Simulation summary

With PBE, we obtain for Al4Sb3P (P-43m, No. 215) (biaxially strained by -3% in the (001) plane, cell otherwise fixed) a theoretical direct gap Eg,dir of 0.724 eV.
With PBE+D3(BJ), we obtain for ZnSnO2 (I4mm, No. 107) a theoretical direct gap Eg,dir of 1.249 eV.
With AM05, we obtain for GeSn2N4 (P21/m) (+1% uniaxial strain along [001]) a theoretical direct gap Eg,dir of 0.289 eV.
As measured, Al0.75Ga0.25N (alloy, wurtzite, P63mc) has a band gap of 5.25 eV (film, 300 K, deep-UV photoluminescence). Calculations on GaAl3N4 (Pm, No. 6) (-2% (010) biaxial strain) with HSE06@PBE yield a theoretical direct gap Eg,dir of 5.046 eV.
With HSE06@PBE, we obtain for GeSiO4 (P2/c, No. 13) (-1% (001) biaxial strain) a theoretical direct gap Eg,dir of 4.904 eV.
With LAK, we obtain for Mg3ZnO4 (P4/mmm, No. 123) a theoretical direct gap Eg,dir of 4.640 eV.
With HSE06@PBE, we obtain for HgZnS2 (Cm) (-1.5% uniaxial strain along [010]) a theoretical direct gap Eg,dir of 1.413 eV.
With WC, we obtain for a sheet of HgSnCl4 a theoretical direct gap Eg,dir of 2.167 eV.
Calculations on ScGaO3 (R3c) (on the lattice of ScAlO3) with HSE06 yield a theoretical direct gap Eg,dir of 6.327 eV.
With GLLB-SC, we obtain for Mo2S3Te (P3m1, No. 156) (uniaxial strain ε = +0.5% along [11-20]) a theoretical direct gap Eg,dir of 0.741 eV.
Calculations on a two-dimensional (2D) nanosheet of PbS (keeping the PbSe lattice) with HSE06@PBE yield a theoretical direct gap Eg,dir of 2.231 eV.
Calculations on GeSi3O8 (C2/m) (+2% biaxial strain in the (100) plane, other dimensions held) with HSE06@PBE yield a theoretical direct gap Eg,dir of 5.283 eV.